First-principles data

PBE predicts that ScIn2GaO6 (R3) (ε_biax = -3.6% in the (0001) plane) (remark: without LO-TO splitting) has a top zone-centre optical mode of 642 1/cm.

MACE-MPA-0 (machine-learned potential) gives TaNbN2 (P3m1) (remark: without LO-TO splitting) a top zone-centre optical mode of 480 1/cm.

GFN1-xTB (tight binding) gives α-Ti (ε_biax = +0.8% in the (0001) plane) (remark: without LO-TO splitting) a top zone-centre optical mode of 306 1/cm.

LDA gives TiS2 (P-3m1) (+3% (0001) biaxial strain, out-of-plane dimension fixed) (remark: without LO-TO splitting) a top zone-centre optical mode of 363 1/cm.

PBEsol gives SnGe2O6 (C2/c) (ε_biax = +0.5% in the (001) plane) (remark: without LO-TO splitting) a top zone-centre optical mode of 942 1/cm.

PBE+D3(BJ) gives Al4B4N4As3P (P-6m2) (ε_biax = +4.5% in the (0001) plane) (remark: without LO-TO splitting) a top zone-centre optical mode of 841 1/cm.

PBEsol predicts that TaAl (P-6m2) (remark: without LO-TO splitting) has a top zone-centre optical mode of 335 1/cm.

LDA gives TiSi (Cmmm) (uniaxially strained by +0.8% along [001]) (remark: without LO-TO splitting) a top zone-centre optical mode of 364 1/cm.

SevenNet-l3i5 (machine-learned potential) predicts that In2GaAs3 (Imm2) (remark: without LO-TO splitting) has a top zone-centre optical mode of 221 1/cm.

r²SCAN predicts that zircon LuVO4 (uniaxially strained by +1.5% along [001]) (remark: without LO-TO splitting) has a top zone-centre optical mode of 918 1/cm. Measurements on unstrained LuVO4 (I41/amd) find a highest zone-centre phonon of 900 cm⁻¹ (single crystal, polarized micro-Raman spectroscopy).

PET-OMAD-S+D3(BJ) (machine-learned potential) gives HgMg2SeTe2 (P3m1) (-1.2% biaxial strain in the (0001) plane) (remark: without LO-TO splitting) a top zone-centre optical mode of 302 1/cm.

r²SCAN gives Sn3Si2GeO12 (P2) (at 5 GPa) (remark: without LO-TO splitting) a top zone-centre optical mode of 1047 1/cm.

PET-OMat-S+D3(BJ) (machine-learned potential) predicts that an atomically thin sheet of Mg2H2O3 (remark: without LO-TO splitting) has a top zone-centre optical mode of 3855 1/cm.

r²SCAN gives a sheet of FeBr2 (+3% biaxial strain in its plane) (remark: without LO-TO splitting) a top zone-centre optical mode of 219 1/cm.

GFN1-xTB (tight binding) gives CoNiSi4 (P4/mmm) (ε_biax = -2% in the (001) plane) (remark: without LO-TO splitting) a top zone-centre optical mode of 370 1/cm.

r²SCAN predicts that omega-Ta (P6/mmm) (remark: without LO-TO splitting) has a top zone-centre optical mode of 153 1/cm.